Calculated properties

At the mTASK level, orthorhombic AuAgCu<sub>2</sub> (Pmmm, No. 47) shows a DOS near E<sub>F</sub> (about ±0.2 eV) of 0.247 states/eV per atom and a ⟨v<sub>F</sub>⟩ of 11.56 10⁵ m/s.
According to HSE06, rhombohedral ordered Ba<sub>0.375</sub>Ca<sub>0.125</sub>Sr<sub>0.5</sub>Cd (R3m, No. 160) has a formation energy from the elements of -0.23 eV per atom.
According to HSE06, a neutral vanadium vacancy in scheelite-type scandium orthovanadate (I4<sub>1</sub>/a, No. 88) (supercell size: 24 atoms) has a theoretical largest gap near E<sub>F</sub> of 2.240 eV, a theoretical energy separation between the highest filled and lowest empty states of 0.000 eV, a M<sub>tot</sub> per cell of 5 μ_B and a largest atomic spin magnetic moment of 1.058 μ_B. In experiments on undoped ScVO4 (I41/amd), the optical gap is 3.49 eV (77 K, lowest band of the luminescence excitation spectrum).
At the LDA level, the (110) surface of cubic PdNiZnIn (F-43m, No. 216) (4.3 Å thick) (remark: doubtful: it includes the strain energy of another functional's geometry) shows a surface energy per unit area of 1.57 J/m^2.
According to r²SCAN+D3(BJ), a neutral indium vacancy in tetragonal ordered In<sub>0.8</sub>Ga<sub>0.2</sub>As (I-4, No. 82) (pure-element reservoirs, 40-atom supercell) has a ΔE<sub>f</sub> of 3.95 eV.
According to PET-OMat-S (machine-learned potential), tetragonal MnCo<sub>5</sub>Ga<sub>2</sub> (I4/mmm, No. 139) (remark: without LO-TO splitting) has a top zone-centre optical mode of 268 1/cm.
At the BLYP level, Rh8Cu (I4/mmm) shows a DOS near E<sub>F</sub> (about ±0.2 eV) of 1.715 states/eV per atom.
At the r²SCAN level, indium substituting for titanium (site 1 of 6) in Magnéli phase Ti<sub>5</sub>O<sub>9</sub> (1/10 substitution) shows a DOS near E<sub>F</sub> (about ±0.4 eV) of 0.337 states/eV per atom, a spin polarisation in the vicinity of the Fermi level of 60.14 %, a M<sub>tot</sub> per cell of 3 μ_B and a largest atomic spin magnetic moment of 0.431 μ_B.
According to r²SCAN, Sn substituting for In (next to 4 As) in InAlPAs (R3m) (25% Sn) has a unit-cell parameter a of 4.081 angstrom, a lattice constant c of 41.04 angstrom, an average distance from the dopant site to its 4 nearest neighbors of 2.722 angstrom and a change in cell volume per atom of 1.681 %.
At the optB88-vdW level, the (111) surface of Cs2PoAt6 (Fm-3m) (6.9 Å film) (remark: doubtful: it includes the strain energy of another functional's geometry) shows a surface energy per unit area of 0.15 J/m^2.
According to GGA-PBEsol, a neutral Li interstitial in Li4Ba3Bi4 (C2/m) (33-atom cell, from the pure elements) has a ΔE<sub>f</sub> of 0.03 eV.
According to GGA-PBEsol, iridium substituting for titanium (6-fold site) in epsilon-titanium(II) oxide (1/18 substitution) has a DOS near E<sub>F</sub> (about ±0.4 eV) of 0.217 states/eV per atom.
At the vdW-DF-cx level, silicon substituting for aluminum in tetragonal Hf<sub>2</sub>Al (I4/mcm, No. 140) (with 25% silicon) shows a DOS near E<sub>F</sub> (about ±0.4 eV) of 0.967 states/eV per atom.
At the GGA-PBEsol level, the (100) surface of ZrPt7Ge2 (I4/mmm) (6.0 Å film) shows a work function Φ of 4.98 eV.
At the HSE06 level, a neutral cadmium vacancy (next to 4 Se) in trigonal Cd<sub>2</sub>HgSeTe<sub>2</sub> (P3m1, No. 156) (pure-element reservoirs, 36-atom supercell) (remark: doubtful: it includes the strain energy of another functional's geometry) shows a ΔE<sub>f</sub> of 3.98 eV.
According to GGA-PBEsol, the (010) surface of monoclinic GeSiN<sub>2</sub>O (Cc, No. 9) (11.3 Å thick) has a surface energy per unit area of 1.90 J/m^2.